orthorhombic GeSe; rev-vdW-DF2; a 11.13 Å; cell parameter along the b axis 3.904 Å; c-axis length 4.350 Å; calculated density 5.328 g/cm³; mean nearest-neighbour (NN) spacing 2.576 Å; average spacing between neighboring layers 5.563 Å; vs expt.: a = 10.79, b = 3.82, c = 4.38 Å (diffraction, on the paper's own axes), density = 5.6 g/cm³ (orthorhombic, 298 K)
MgTe (No. 181), (10-10) face, 6.5-Å-thick slab; GGA-PBE; calculated band-gap energy 1.93 eV; vs expt.: bulk MgTe (phase not stated): band gap = 3.6 eV